Calculations on Ir2Nb2Sr [I4/mmm] with r²SCAN+SOC yield a near-Fermi-level density of states (DOS, window half-width ≈ 0.2 eV) of 0.495 states/eV per atom. Calculations on α-tin monosulfide [Pnma] (uniaxial strain ∥ [001]: +2%) with GGA-PBEsol (remark: doubtful: it relaxed to a cell whose proportions differ from the given one's by over 8%; without LO-TO splitting) yield a highest-frequency Γ mode without LO–TO splitting of 276 1/cm. With rev-vdW-DF2, we obtain for PtPb3S7Te [R3m] (remark: doubtful: the gap is so narrow that the bands may be crossed or inverted) a theoretical energy gap of 0.08 eV. With GGA-PBEsol, we obtain for Pb2BaTe3 [P-3m1] an average electron effective mass of 0.17 m_0. Calculations on Hg5MgS3Se3 [P3m1] with DFT-LDA yield a formation energy per atom of -0.40 eV per atom. With HSE, we obtain for Ni2TiSi2 [P4/mbm] a near-Fermi-level density of states (DOS, window half-width ≈ 0.2 eV) of 0.351 states/eV per atom, a spin polarization P close to the Fermi level of -1.41 % and a largest local magnetic moment (spin contribution) of 0.228 μ_B. With r²SCAN, we obtain for Be2HgZnS4 [R3m] a D_calc of 4.677 g cm⁻³, an average distance from each atom to its closest neighbor of 2.198 Å, a lattice constant a of 3.685 Å, a c-axis lattice parameter of 37.33 Å and a mean Be-site bond distance (CN = 4) of 2.188 Å. With DD-r²SCANH, we obtain for β-cristobalite silica [I-42d] (shear strain of +1.5% between the [110] and [001] directions) a theoretical minimum direct band gap of 10.56 eV. In the lab, unstrained SiO2 (P42/mnm) shows an optical gap of 8.75 eV (single crystal, 290 K, optical absorption threshold).